{"compound": "Mn4Pt2C", "space_group": "Fd-3m", "method": "PBE", "average volume per atom [Å3/atom]": 13}
{"compound": "Nb2WHfO8", "space_group": "C2/m", "method": "PET-OMat-S (machine-learned potential)", "average volume per atom [Å3/atom]": 13}
{"compound": "VBiPb2O6", "space_group": "P4/mmm", "system": "at 4 gigapascals", "method": "PET-OMat-S (machine-learned potential)", "remark": "not the ground state", "average volume per atom [Å3/atom]": 14, "experimental value": "VBiPb2O6 (Pc) at ambient pressure: volume 16.36 Å³/atom (diffraction)"}
{"compound": "stannite-type CFTSe", "method": "PET-OMat-S (machine-learned potential)", "remark": "not the ground state", "average volume per atom [Å3/atom]": 24}
{"compound": "BiSb (bismuth antimonide)", "space_group": "R3m", "system": "+4.5% [0001] uniaxial strain", "method": "LDA", "average volume per atom [Å3/atom]": 32}
{"compound": "ordered In0.5Ga0.5Sb", "space_group": "P3m1", "method": "PBE", "average volume per atom [Å3/atom]": 33}
{"compound": "Cr3WN4", "space_group": "P-6m2", "method": "PBEsol", "remark": "doubtful", "average volume per atom [Å3/atom]": 9}
{"compound": "Sr2MgWO6", "space_group": "I4/m", "method": "PBEsol", "average volume per atom [Å3/atom]": 12}
{"compound": "Cu2Pt", "space_group": "C2/m", "system": "biaxial ε∥ = +1%, (001) plane", "method": "LDA", "average volume per atom [Å3/atom]": 12}
{"compound": "CdI2-type magnesium bromide", "method": "PET-MAD-S 1.6+D3(BJ) (machine-learned potential)", "average volume per atom [Å3/atom]": 26}
{"compound": "ordered Sn0.5Si1.5GeC", "space_group": "Pm", "system": "at 5 gigapascals", "method": "r2SCAN", "average volume per atom [Å3/atom]": 15}
{"compound": "β-tetraphosphorus pentasulfide", "system": "-0.75% [001] uniaxial strain", "method": "r2SCAN+D3(BJ)", "average volume per atom [Å3/atom]": 23, "experimental value": "unstrained P4S5 (P21/m): volume 23.20 Å³/atom (diffraction)"}
{"compound": "FeBN2", "space_group": "P-3m1", "system": "at 8 gigapascals", "method": "LDA", "average volume per atom [Å3/atom]": 8}
{"compound": "NiPtGeSi", "space_group": "Pm", "system": "biaxial ε∥ = -0.5%, (010) plane", "method": "MACE-MPA-0 (machine-learned potential)", "average volume per atom [Å3/atom]": 14}
{"compound": "MnS (manganese sulfide)", "space_group": "R-3m", "method": "PBEsol", "average volume per atom [Å3/atom]": 16, "experimental value": "MnS (F-43m): volume 21.95 Å³/atom (diffraction)"}
{"compound": "rock-salt silicon carbide", "system": "+2.4% [111] uniaxial strain", "method": "PBE", "average volume per atom [Å3/atom]": 9, "experimental value": "unstrained SiC (R3m): volume 10.36 Å³/atom (diffraction)"}
{"compound": "SnGe2N4", "space_group": "P21/m", "system": "biaxial ε∥ = -1.5%, (100) plane", "method": "MACE-MPA-0 (machine-learned potential)", "average volume per atom [Å3/atom]": 14}
{"compound": "Pb3SnSTe3", "space_group": "P4/mmm", "system": "+0.5% biaxial strain in the (001) plane", "method": "PBEsol", "average volume per atom [Å3/atom]": 31}
{"compound": "ordered InSe0.75S0.25", "space_group": "P3m1", "method": "r2SCAN+D3(BJ)", "average volume per atom [Å3/atom]": 29}
{"compound": "AgCu2Ge", "space_group": "Pm", "method": "r2SCAN", "average volume per atom [Å3/atom]": 14}
{"compound": "RhPtCu6", "space_group": "P-6m2", "system": "-2% biaxial strain in the (10-10) plane", "method": "SevenNet-l3i5 (machine-learned potential)", "average volume per atom [Å3/atom]": 13}
{"compound": "Ag4NCl", "space_group": "P-6m2", "method": "rev-vdW-DF2", "average volume per atom [Å3/atom]": 17}
{"compound": "ZrNBr (zirconium nitride bromide)", "space_group": "Cmmm", "system": "at 6 gigapascals", "method": "PET-OMat-S (machine-learned potential)", "average volume per atom [Å3/atom]": 19, "experimental value": "ZrNBr (Pmmn) at ambient pressure: volume 21.37 Å³/atom (diffraction)"}
{"compound": "ordered Mg0.25Cd0.25Zn0.5Te", "space_group": "Cm", "system": "biaxial ε∥ = +2.25%, (001) plane", "method": "PBE+D3(BJ)", "average volume per atom [Å3/atom]": 31}
{"compound": "HfSi5N8", "space_group": "Pm", "method": "LDA", "average volume per atom [Å3/atom]": 11}
{"compound": "monoclinic indium monoselenide", "system": "at 1 gigapascals", "method": "PBE+D3(BJ)", "average volume per atom [Å3/atom]": 25}
{"compound": "ZrSiO4", "space_group": "F-43m", "method": "rigid-ion Morse (force field)", "average volume per atom [Å3/atom]": 24, "experimental value": "ZrSiO4 (I41/amd): volume 10.91 Å³/atom (diffraction)"}
{"compound": "InAg2", "space_group": "P63/mmc", "method": "r2SCAN", "average volume per atom [Å3/atom]": 19}
{"compound": "Mn3ZnF8", "space_group": "P-42m", "method": "PBEsol", "average volume per atom [Å3/atom]": 12}
{"compound": "Sr2RuO2S2", "space_group": "Imm2", "system": "-1% biaxial strain in the (001) plane", "method": "PBEsol", "average volume per atom [Å3/atom]": 18}
{"compound": "GeSi7", "space_group": "R3m", "system": "-2.25% biaxial strain in the (0001) plane", "method": "Tersoff (force field)", "average volume per atom [Å3/atom]": 20}
{"compound": "ordered CoGe0.25Si0.75", "space_group": "P21", "system": "at 5 gigapascals", "method": "GFN1-xTB (tight binding)", "average volume per atom [Å3/atom]": 11}